Computed values

1. Co₂Te₂ClBr in Pmm2, orthorhombic, nanosheet, 2 layers: HSE06 (remark: doubtful) work function 6.90 eV
2. WCrO₄(010) in Cmmm, orthorhombic, 13.4 Å film: r2SCAN (remark: not the ground state) surface energy 0.96 J/m²
3. MgZn₆O₇ in Cm, monoclinic, neutral oxygen vacancy (site 2 of 7), 28-atom cell: GW (G0W0 from r2SCAN) theoretical widest gap near the Fermi level 2.906 eV, theoretical gap between filled and empty levels 2.906 eV
4. rock-salt PbSe, beryllium on the lead site, 1 in 16: HISS theoretical widest gap near the Fermi level 0.861 eV, theoretical gap between filled and empty levels 0.861 eV [lab value: undoped PbSe (Fm-3m): band gap 0.26 eV (295 K, optical absorption edge)]
5. ZrPdIn₂, (001)-oriented slab, about 10 Å thick (on the ordered crystal's own axes), with Tl for the outermost In: HSE06 density of states within about 0.2 eV of the Fermi level 0.433 states/eV per atom
6. KAuO2 in Cmcm, (100) surface, 8.7 Å film: WC (remark: doubtful: it includes the strain energy of another functional's geometry) surface energy 0.23 J/m²
7. InAgCu6Ni4Sn4 in C2/m: PET-OMat-S (machine-learned potential) energy of formation -0.02 eV per atom
8. HfZr₂Rh₃(010) in Immm, orthorhombic, 8.7 Å film: PBEsol density of states within about 0.2 eV of the Fermi level 0.805 states/eV per atom